First-principles data

With DFT-r2SCAN, we obtain for CaP2S4 in I4/m a density of 2.264 g/cm³, a mean distance to the nearest neighbour of 2.413 Å, a lattice constant a of 7.333 Å, a lattice constant c of 6.280 Å and a mean distance from the P site to its 4 nearest neighbours of 2.348 Å.

With DFT-r2SCAN, we obtain for Ni2Sn3 in P-3m1 a density of 8.312 g/cm³, a mean distance to the nearest neighbour of 2.640 Å, a lattice constant a of 4.266 Å, a lattice constant c of 6.003 Å and a mean distance from the Sn site to its first shell of neighbours of 2.927 Å.

With DFT-r2SCAN, we obtain for NbAlMo6 in P4/mmm a density of 9.128 g/cm³, a mean distance to the nearest neighbour of 2.731 Å, a lattice constant a of 4.461 Å, a lattice constant c of 6.357 Å and a mean distance from the Al site to its 8 nearest neighbours of 2.754 Å.

Calculations on Sc2Ru6C in Fm-3m with DFT-r2SCAN yield a density of 9.346 g/cm³, a mean distance to the nearest neighbour of 2.232 Å, a lattice constant a of 7.955 Å and a mean distance from the Sc site to its 12 nearest neighbours of 2.814 Å.

Calculations on Ca2ScBiO6 in Fm-3m with DFT-HSE06 yield a density of 5.276 g/cm³, a mean distance to the nearest neighbour of 2.205 Å, a lattice constant a of 8.151 Å and a mean distance from the Ca site to its 12 nearest neighbours of 2.882 Å.

Calculations on AgRhSe2 in R-3m with DFT-r2SCAN yield a density of 7.873 g/cm³, a mean distance to the nearest neighbour of 2.610 Å, a lattice constant a of 3.679 Å and a mean distance from the Ag site to its 6 nearest neighbours of 2.899 Å.

With DFT-PBEsol, we obtain for TaCo4Au in F-43m a density of 13.97 g/cm³, a mean distance to the nearest neighbour of 2.478 Å, a lattice constant a of 6.632 Å and a mean distance from the Co site to its 6 nearest neighbours of 2.345 Å.

With DFT-r2SCAN, we obtain for NaFe2BiO6 in R3 (spins alternating (0001) planes) a density of 6.678 g/cm³ and a mean distance to the nearest neighbour of 1.957 Å.

With DFT-r2SCAN, we obtain for chalcopyrite cadmium silicon arsenide in I-42d a density of 5.033 g/cm³, a mean distance to the nearest neighbour of 2.436 Å, a lattice constant a of 5.918 Å, a lattice constant c of 10.94 Å and a mean distance from the Si site to its 4 nearest neighbours of 2.366 Å. Experimentally, it has a density of 5.12 g/cm³ (chalcopyrite, from lattice constants) and a = 5.884, c = 10.882 Å (chalcopyrite, 298 K).

With DFT-r2SCAN, we obtain for PdPb3 in Pmmn a density of 11.23 g/cm³, a mean distance to the nearest neighbour of 2.839 Å, a lattice constant a of 3.579 Å, a lattice constant b of 6.574 Å, a lattice constant c of 9.150 Å and a mean distance from the Pb site to its first shell of neighbours of 3.290 Å.

Calculations on Cu2TiTe3 in P21/m with r²SCAN+D3(BJ) yield a density of 6.437 g/cm³, a mean distance to the nearest neighbour of 2.589 Å, a lattice constant a of 7.495 Å, a lattice constant b of 3.846 Å, a lattice constant c of 10.33 Å and a β of the conventional cell of 104.9 °.

With DFT-r2SCAN, we obtain for MgIrCuZn in Pmmm a density of 10.41 g/cm³, a mean distance to the nearest neighbour of 2.644 Å, a lattice constant a of 3.617 Å, a lattice constant b of 3.857 Å, a lattice constant c of 3.951 Å and a mean distance from the Ir site to its 12 nearest neighbours of 2.694 Å.

With DFT-r2SCAN, we obtain for InRuGa in Cmcm a density of 9.623 g/cm³, a mean distance to the nearest neighbour of 2.666 Å, a lattice constant a of 4.579 Å and a lattice constant c of 4.719 Å.

Calculations on Nd2MnReGa2 in P-4m2 with DFT-PBEsol yield a density of 8.967 g/cm³, a mean distance to the nearest neighbour of 2.704 Å, a lattice constant a of 4.249 Å, a lattice constant c of 6.864 Å and a mean distance from the Ga site to its 4 nearest neighbours of 2.547 Å.

With DFT-PBEsol, we obtain for Nb6CrOsRu4 in Immm a density of 10.88 g/cm³, a mean distance to the nearest neighbour of 2.663 Å, a lattice constant a of 4.385 Å, a lattice constant b of 6.305 Å, a lattice constant c of 13.29 Å and a mean distance from the Nb site to its 14 nearest neighbours of 2.891 Å.

With DFT-PBEsol, we obtain for SrCuF4 in I41/a a density of 4.408 g/cm³, a mean distance to the nearest neighbour of 1.991 Å, a lattice constant a of 5.650 Å, a lattice constant c of 10.72 Å and a mean distance from the Cu site to its 4 nearest neighbours of 1.901 Å.

Calculations on CuAu-type silver indium sulfide with DFT-r2SCAN yield a density of 4.856 g/cm³ and a mean distance to the nearest neighbour of 2.503 Å. Experiment gives AgInS2 (chalcopyrite, I-42d) a density of 5 g/cm³ (low-temperature form).

Calculations on Nb5W4Co in P4/mmm with DFT-r2SCAN (remark: not the ground state; doubtful) yield a density of 12.80 g/cm³, a mean distance to the nearest neighbour of 2.759 Å, a lattice constant a of 3.210 Å, a lattice constant c of 15.86 Å and a mean distance from the Co site to its 8 nearest neighbours of 2.707 Å.

Calculations on NaGeO in I4/mmm with DFT-r2SCAN yield a density of 3.715 g/cm³, a mean distance to the nearest neighbour of 1.953 Å, a lattice constant a of 3.182 Å, a lattice constant c of 19.71 Å and a mean distance from the Na site to its 5 nearest neighbours of 2.306 Å.

Calculations on MnCo2Ge in Fm-3m (+3% biaxial strain in the (001) plane) with DFT-PBEsol yield a density of 8.792 g/cm³, a mean distance to the nearest neighbour of 2.471 Å, a shortest distance from Ge to its first shell of neighbours of 2.471 Å, a longest distance from Ge to its first shell of neighbours of 2.471 Å and a strain normal to the (001) plane of -3.245 %.

Calculations on V4Ni3 in P6/mmm with DFT-r2SCAN yield a density of 7.566 g/cm³, a mean distance to the nearest neighbour of 2.341 Å, a lattice constant a of 4.635 Å, a lattice constant c of 4.480 Å and a mean distance from the V site to its first shell of neighbours of 2.700 Å.

With DFT-r2SCAN, we obtain for gallium antimonide (GaSb) (-2.4% biaxial strain in the (001) plane) a density of 5.673 g/cm³, a mean distance to the nearest neighbour of 2.632 Å, a shortest distance from Ga to its first shell of neighbours of 2.632 Å, a longest distance from Ga to its first shell of neighbours of 2.632 Å and a strain normal to the (001) plane of 2.023 %. Experiment gives unstrained GaSb (zincblende, F-43m) a density of 5610 kg/m³ (298 K).

With DFT-HSE06, we obtain for Mg5HgS4Te2 in P3m1 a density of 3.679 g/cm³, a mean distance to the nearest neighbour of 2.533 Å, a lattice constant a of 4.226 Å, a lattice constant c of 20.59 Å and a mean distance from the Hg site to its 4 nearest neighbours of 2.578 Å.

With r²SCAN+rVV10, we obtain for MoOBr4 in I4 a density of 4.609 g/cm³, a mean distance to the nearest neighbour of 2.212 Å, a lattice constant a of 8.897 Å, a lattice constant c of 3.928 Å and a mean distance from the Mo site to its 2 nearest neighbours of 1.964 Å.

Calculations on Ru9Co in P-6m2 with DFT-r2SCAN yield a density of 12.07 g/cm³, a mean distance to the nearest neighbour of 2.616 Å, a lattice constant a of 2.699 Å, a lattice constant c of 21.12 Å and a mean distance from the Co site to its 12 nearest neighbours of 2.634 Å.

With DFT-PBEsol, we obtain for Zr3IrNi3Si5 in R3m a density of 6.749 g/cm³, a mean distance to the nearest neighbour of 2.377 Å, a lattice constant a of 3.932 Å, a lattice constant c of 43.14 Å and a mean distance from the Zr site to its 10 nearest neighbours of 2.849 Å.

Calculations on InGaAlSb3 in I4mm with DFT-r2SCAN yield a density of 5.870 g/cm³, a mean distance to the nearest neighbour of 2.748 Å, a lattice constant a of 3.924 Å, a lattice constant c of 21.19 Å and a mean distance from the Sb site to its 5 nearest neighbours of 2.860 Å.

Calculations on yttrium gallium garnet (Y3Ga5O12) in Ia-3d with DFT-r2SCAN yield a density of 5.788 g/cm³, a mean distance to the nearest neighbour of 1.934 Å, a lattice constant a of 12.28 Å and a mean distance from the Ga site to its first shell of neighbours of 1.918 Å. In the lab, it shows a density of 5.79 g/cm³ (single crystal) and a = 12.273 Å (diffraction).

Calculations on beta-strontium disilicide in I41/amd with DFT-r2SCAN yield a density of 3.494 g/cm³, a mean distance to the nearest neighbour of 2.612 Å, a lattice constant a of 4.446 Å, a lattice constant c of 13.82 Å and a mean distance from the Sr site to its 12 nearest neighbours of 3.299 Å. Measurements on SrSi2 (I41/amd) find a density of 3.51 g/cm³ (α-ThSi2 type, high-pressure high-temperature synthesised form, X-ray diffraction) and a = 4.438, c = 13.83 Å.

With DFT-r2SCAN, we obtain for V6ON5 in I4/mmm a density of 5.414 g/cm³, a mean distance to the nearest neighbour of 1.941 Å, a lattice constant a of 5.588 Å, a lattice constant c of 7.693 Å and a mean distance from the V site to its 4 nearest neighbours of 1.958 Å.

Calculations on In3Ga5N7Sb in Pm with DFT-r2SCAN yield a density of 6.068 g/cm³, a mean distance to the nearest neighbour of 2.040 Å, a lattice constant a of 5.504 Å, a lattice constant b of 3.253 Å, a lattice constant c of 13.95 Å and a β of the conventional cell of 90.90 °.

With DFT-r2SCAN, we obtain for TiNb2Pt4Al in R-3m a density of 13.48 g/cm³, a mean distance to the nearest neighbour of 2.584 Å, a lattice constant a of 4.487 Å, a lattice constant c of 22.07 Å and a mean distance from the Pt site to its 8 nearest neighbours of 2.778 Å.